DFT results

At the HSE06 level, a Bi-for-Zr substitution in strontium zirconium lead oxide Sr2ZrPbO6 (space group No. 14) (1 in every 4 substituted) (remark: doubtful: the cell isn't fully relaxed) shows a theoretical widest band gap in the vicinity of the Fermi level of 1.744 eV, a theoretical HOMO-LUMO gap of 0.499 eV, a cell spin magnetic moment of 1 μB and a largest atomic spin magnetic moment of 0.152 μB. At the HSE06 level, a Br-for-F substitution (3-fold site) in sodium chromium fluoride Na2CrF4 (space group No. 14) (1 in every 16 substituted) shows a theoretical widest band gap in the vicinity of the Fermi level of 3.033 eV, a theoretical HOMO-LUMO gap of 3.033 eV, a cell spin magnetic moment of 16 μB and a largest atomic spin magnetic moment of 3.324 μB. At the HISS level, As1 Sb3 Sn2 Zn2 (space group No. 5) shows a theoretical widest band gap in the vicinity of the Fermi level of 0.803 eV and a theoretical HOMO-LUMO gap of 0.803 eV. At the PBEsol level, Pb substituting for In (site 3 of 4) in In3N2P (space group R3) (1 in 12) (remark: doubtful: the moment doesn't fit the electron count, so bands are partly filled on this k-mesh) shows a theoretical widest band gap in the vicinity of the Fermi level of 0.237 eV and a theoretical HOMO-LUMO gap of 0.000 eV. At the LMBJ level, the cadmium zinc telluride Cd2Zn5Te7 (space group No. 1) shows a theoretical widest band gap in the vicinity of the Fermi level of 2.116 eV and a theoretical HOMO-LUMO gap of 2.116 eV. According to r2SCAN+rVV10, a neutral native Hf interstitial in Hf1 S2 Se2 Zr1 (space group No. 10) (24-atom simulation cell) has a theoretical widest band gap in the vicinity of the Fermi level of 0.392 eV and a theoretical HOMO-LUMO gap of 0.000 eV. In experiments on undoped MgGeO3 (Pbca), the optical gap is 5.68 eV (polycrystal, 295 K, diffuse reflectance). At the LDA+U level, a Ni-for-Mg substitution (site 1 of 2) in clinopyroxene MgGeO3 (1 in every 8 substituted) shows a theoretical widest band gap in the vicinity of the Fermi level of 2.602 eV and a theoretical HOMO-LUMO gap of 2.602 eV. As measured, MgTiO3 (R-3) has a band gap of 3.7 eV (298 K). At the r2SCANh level, LiNbO3-type MgTiO3 shows a theoretical widest band gap in the vicinity of the Fermi level of 4.803 eV and a theoretical HOMO-LUMO gap of 4.803 eV. According to PBEsol, Br1 Mn1 S2 Sb1 (space group No. 12) has a theoretical widest band gap in the vicinity of the Fermi level of 0.253 eV and a theoretical HOMO-LUMO gap of 0.253 eV. At the GW (G0W0@HSE06) level, Br1 H1 Na2 O1 (space group No. 11) shows a theoretical widest band gap in the vicinity of the Fermi level of 6.701 eV and a theoretical HOMO-LUMO gap of 6.701 eV. According to DD-PBE0, a Te-for-Hf substitution in K2PtCl6-type Rb2HfCl6 (1 in every 4 substituted) has a theoretical widest band gap in the vicinity of the Fermi level of 5.771 eV and a theoretical HOMO-LUMO gap of 5.771 eV. According to HSE06, a Sb-for-Mg substitution in magnesium zinc tungsten nitride MgZn2WN4 (space group No. 121) (1 in every 5 substituted) has a theoretical widest band gap in the vicinity of the Fermi level of 1.202 eV, a theoretical HOMO-LUMO gap of 0.993 eV, a cell spin magnetic moment of 1 μB and a largest atomic spin magnetic moment of 0.176 μB. According to r2SCAN+rVV10, a neutral Rb vacancy in Cl5 F1 Rb2 Re1 (space group No. 107) (36-atom simulation cell) has a theoretical widest band gap in the vicinity of the Fermi level of 1.471 eV and a theoretical HOMO-LUMO gap of 0.000 eV. According to HISS, a Fe-for-Zn substitution (next to 3 Se and 1 Te) in Se4 Te1 Zn5 (space group No. 8) (1 in every 15 substituted) has a theoretical widest band gap in the vicinity of the Fermi level of 2.331 eV, a theoretical HOMO-LUMO gap of 2.331 eV, a cell spin magnetic moment of 4 μB and a largest atomic spin magnetic moment of 3.639 μB. At the HSE06 level, a neutral Sb-on-Te antisite defect (3-fold site) in a sheet of Bi2 Sb2 Se3 Te3 (20-atom simulation cell) (remark: doubtful: the cells may differ in a second way, such as a distortion that only some of them made, so their differences needn't come from the stated change) shows a theoretical widest band gap in the vicinity of the Fermi level of 0.477 eV and a theoretical HOMO-LUMO gap of 0.304 eV. At the r2SCAN level, a neutral N vacancy in Cl3 N1 Y2 (space group No. 60) (24-atom simulation cell) shows a theoretical widest band gap in the vicinity of the Fermi level of 1.901 eV and a theoretical HOMO-LUMO gap of 0.394 eV. According to TASK, In3P2As (space group P-4m2) has a theoretical widest band gap in the vicinity of the Fermi level of 1.291 eV and a theoretical HOMO-LUMO gap of 1.291 eV. At the HSE06 level, the sodium magnesium carbide NaMg15C24 (space group No. 8) (remark: doubtful: the cells may be in different spin or electronic states, so their differences needn't come from the stated change) shows a theoretical widest band gap in the vicinity of the Fermi level of 2.042 eV. In the lab, Cu2 O5 Sc2 Se2 Sr3 (I4/mmm) shows a band gap of 2.9 eV. At the PBE0 level, Cu2 O5 Sc2 Se2 Sr3 (space group No. 139) shows a theoretical widest band gap in the vicinity of the Fermi level of 3.453 eV and a theoretical HOMO-LUMO gap of 3.453 eV. Measurements on undoped Al2SiO5 (Pnma) find a band gap of 9.1 eV (single crystal, XPS valence edge plus core-level electron energy loss onset). According to TPSSh, a Ge-for-Al substitution (6-fold site) in sillimanite (Al2SiO5) (space group No. 62) (1 in every 8 substituted) (remark: doubtful: a missing or small moment may come from starting with too little spin, or none) has a theoretical widest band gap in the vicinity of the Fermi level of 3.591 eV, a theoretical HOMO-LUMO gap of 0.000 eV, a cell spin magnetic moment of 0.000 μB and a largest atomic spin magnetic moment of 0.000 μB. According to RS-DDH, a Pb-for-Au substitution (site 2 of 2) in thallium gold oxide TlAu3O6 (space group No. 12) (1 in every 9 substituted) has a theoretical widest band gap in the vicinity of the Fermi level of 0.930 eV, a theoretical HOMO-LUMO gap of 0.930 eV, a cell spin magnetic moment of 1 μB and a largest atomic spin magnetic moment of 0.210 μB. Experimentally, Cr1 H1 O2 (phase not stated) has an optical gap of 3.0 eV (n-type inner layer of passive film on Cr, pH 8.5 buffer, photocurrent spectroscopy). At the HSE06 level, a neutral H vacancy in Cr1 H1 O2 (space group No. 9) (32-atom simulation cell) shows a theoretical widest band gap in the vicinity of the Fermi level of 2.644 eV, a theoretical HOMO-LUMO gap of 1.261 eV, a cell spin magnetic moment of 1 μB and a largest atomic spin magnetic moment of 2.860 μB. At the HSE06 level, CaHfO3 (space group Imma) shows a theoretical widest band gap in the vicinity of the Fermi level of 5.716 eV and a theoretical HOMO-LUMO gap of 5.716 eV. Experimentally, undoped CaF2 (Fm-3m) has a band gap of 12.0 eV. At the PBEsol level, a W-for-Ca substitution in cotunnite-type CaF2 (1 in every 8 substituted) shows a theoretical widest band gap in the vicinity of the Fermi level of 4.649 eV and a theoretical HOMO-LUMO gap of 1.562 eV. According to RS-DDH, RbTlO (space group C2/m) has a theoretical widest band gap in the vicinity of the Fermi level of 2.612 eV and a theoretical HOMO-LUMO gap of 2.612 eV. In the lab, undoped CdGa2O4 (Fd-3m) shows a band gap of 3.5 eV (powder, diffuse reflectance). According to HSE06, a neutral Cd vacancy in cadmium gallium oxide CdGa2O4 (space group No. 111) (28-atom simulation cell) (remark: doubtful) has a theoretical widest band gap in the vicinity of the Fermi level of 2.047 eV. At the GW (G0W0@r2SCAN) level, Se substituting for Ge in ZrGeO4 (space group I41/a) (1 in 4) shows a theoretical widest band gap in the vicinity of the Fermi level of 4.358 eV and a theoretical HOMO-LUMO gap of 4.358 eV. As measured, Al0.4Ga0.6Sb (alloy, F-43m) has a band gap of 1.16 eV (300 K, cast ingot, p-type 8.6e17 to 2.8e18 cm-3, optical). At the HSE06 level, a B-for-Al substitution in gallium aluminum antimonide Ga3Al2Sb5 (space group No. 5) (1 in every 8 substituted) shows a theoretical widest band gap in the vicinity of the Fermi level of 1.288 eV and a theoretical HOMO-LUMO gap of 1.288 eV. At the PBE0-1/3 level, a neutral Te vacancy (site 2 of 6) in mercury zinc telluride HgZnTe2 (space group No. 1) (24-atom simulation cell) shows a theoretical widest band gap in the vicinity of the Fermi level of 2.337 eV and a theoretical HOMO-LUMO gap of 2.337 eV. At the r2SCAN level, a Ti-for-Ru substitution in ruthenium thallium fluoride RuTlF6 (space group No. 148) (1 in every 4 substituted) shows a theoretical widest band gap in the vicinity of the Fermi level of 0.921 eV and a theoretical HOMO-LUMO gap of 0.000 eV. At the r2SCAN level, Cr1 Cs1 P2 S7 (space group No. 5) shows a theoretical widest band gap in the vicinity of the Fermi level of 1.945 eV and a theoretical HOMO-LUMO gap of 1.945 eV. At the HSE06 level, Br6 K1 Na1 Te1 (space group No. 149) shows a theoretical widest band gap in the vicinity of the Fermi level of 3.276 eV and a theoretical HOMO-LUMO gap of 3.276 eV.